First-principles data

r2SCAN predicts that ordered AlP0.5As0.5 (Pmc2_1, orthorhombic) (+1.5% uniaxial strain along [100], other dimensions held) has a calculated band gap of 2.0 eV.
PBEsol+DMFT predicts that BaIrNiAs2 (I-4m2, tetragonal) has a calculated band gap of 0.0 eV.
r2SCAN predicts that KTe (Pbam, orthorhombic) has a calculated band gap of 1.0 eV.
HISS+SOC predicts that LaRhP (I4_1md, tetragonal) (-1.6% uniaxial strain along [110]) has a calculated band gap of 0.0 eV. In experiments on unstrained LaRhP (I41md), the band gap is 0 eV (a metal, no gap).
HSE06 gives NbMoCuAl3 (R3m) a calculated band gap of 0.0 eV.
r2SCAN+D3(BJ) gives CuAu-ordered CuAlSe2 (+0.8% uniaxial strain along [110]) a calculated band gap of 1.6 eV. As measured, unstrained CuAlSe2 (I-42d) has a band gap of 2.7 eV.
B3PW91 predicts that BaTiF6 (R-3m, rhombohedral) (-1.2% uniaxial strain along [11-20]) has a calculated band gap of 6.8 eV.
PBEsol gives MgIn2GeN4 (Pm) a calculated band gap of 0.3 eV.
PBEsol predicts that BaRh2Mg3 (P6/mmm, hexagonal) has a calculated band gap of 0.0 eV.
PBEsol+D3 gives LiBaP (P6_3/mmc, hexagonal) a calculated band gap of 0.8 eV.
GLLB-SC predicts that ordered Bi2Te1.5S1.5 (Pmn2_1, orthorhombic) (+0.75% shear strain between [010] and [100]) has a calculated band gap of 1.5 eV. Measurements on unstrained Bi2Te1.5S1.5 (alloy, R-3m) find a band gap of 0.2 eV (ARPES at 10-80 K).
LDA gives TaSi (P-6m2) (on the lattice of TaAs) a calculated band gap of 0.0 eV.